ordered Cd₀.₄Zn₀.₆S(100) slab in C2, 8.8-Å-thick slab by r2SCAN meta-GGA => theoretical min. direct gap 1.695 eV
Sb₂S₃ in P2₁/m, free-standing 2D crystal, 1 monolayer by HSE06+D3(BJ) => theoretical min. direct gap 1.588 eV, harmonic average of the effective mass of holes over crystal directions 0.167 m_0; vs lab value: bulk Sb2S3 (Pnma): smallest direct gap 1.72 eV (single crystal, optical absorption)
SnAg₂Se₂Te(010) slab in Cmc2₁, 7.5-Å-thick slab by DFT-LDA => theoretical min. direct gap 0.625 eV
ordered FrBr₀.₄I₀.₆ in C2/m by HISS+SOC => theoretical min. direct gap 4.461 eV, harmonic average of the effective mass of holes over crystal directions 1.714 m_0
SnKBr₃(100) slab in Cmcm, 4.3-Å-thick slab by HSE06 hybrid DFT => theoretical min. direct gap 3.142 eV
zircon-type VScO₄(110) slab, 9.6-Å-thick slab by BLYP => theoretical min. direct gap 2.622 eV; vs lab value: bulk VScO4 (I41/amd): optical gap 3.49 eV (77 K, lowest band of the luminescence excitation spectrum)
ordered LiBaP₀.₅Sb₀.₅(112̄0) slab in P6̄m2, 4.7-Å-thick slab by SCAN+rVV10 => theoretical min. direct gap 0.952 eV
LiCNS(010) slab in Pnma, 5.4-Å-thick slab by HSE06 hybrid DFT (remark: doubtful: the cells may differ in a second way, such as a distortion that only some of them made, so their differences needn't come from the stated change) => theoretical min. direct gap 5.089 eV
ordered Ge₀.₇₅Si₀.₂₅(001) slab in P2₁/m, slab thickness 13.0 Å, H-passivated by HSE06 hybrid DFT => theoretical min. direct gap 1.107 eV, surface formation energy with respect to the bulk and H₂ molecules 0.260 J/m^2
12H-CdI2 in P-3m1, sheet, 2 layers by N12 => theoretical min. direct gap 2.577 eV; vs lab value: CdI2 (P63mc): smallest direct gap 3.8 eV (at an unstated temperature, by optical reflectivity, on a single crystal)
GaTl₂LiF₆ in P3̄m1 by DFT (PBEsol) => theoretical min. direct gap 4.691 eV
Bi₂MgBa₂(100) slab in Cmc2₁, 9.9-Å-thick slab by HSEsol => theoretical min. direct gap 0.798 eV
rock-salt SrS(110) slab in Fm3̄m, 10.6-Å-thick slab by DFT (PBEsol) => theoretical min. direct gap 1.910 eV; vs lab value: bulk SrS (NaCl type, Fm-3m): smallest direct gap 4.83 eV (single crystal, 2 K, direct gap at X point)
La₂Se₃ in P2₁/m by HISS => theoretical min. direct gap 1.671 eV; vs lab value: La2Se3 (I-43d): band gap 2.3 eV
CuNiSbS3 in P212121, (010) surface, 11.1 Å film by optB86b-vdW => theoretical min. direct gap 0.269 eV
In2AlAs3 in C2, (100) surface, 6.3 Å film by HSE06 hybrid DFT => theoretical min. direct gap 0.926 eV
Sn₂CdPb₂S₅ in R3̄m by DFT (PBEsol) (remark: doubtful: the gap is so narrow that the bands may be crossed or inverted) => theoretical min. direct gap 0.108 eV
Ruddlesden–Popper TiLaNaO₄(100) slab, 9.4-Å-thick slab by DFT-LDA => theoretical min. direct gap 2.616 eV
BaB₆(311) slab in Pm3̄m, 5.1-Å-thick slab by HSE06 hybrid DFT => theoretical min. direct gap 0.454 eV
Al₂CuAgSe₄(100) slab in I4̄2m, 8.4-Å-thick slab by HSE06 hybrid DFT => theoretical min. direct gap 1.643 eV
ordered Ga₀.₇₅Al₀.₂₅P₀.₂₅As₀.₇₅(112̄0) slab in P3m1, 4.0-Å-thick slab by HISS+SOC => theoretical min. direct gap 2.889 eV
NaKRbSb in F4̄3m by TASK => theoretical min. direct gap 2.834 eV
SrPo in Fm-3m by HSEsol => theoretical min. direct gap 2.247 eV
BiCa₂F(001) slab in P4/nmm, 8.8-Å-thick slab by HSEsol+SOC => theoretical min. direct gap 0.955 eV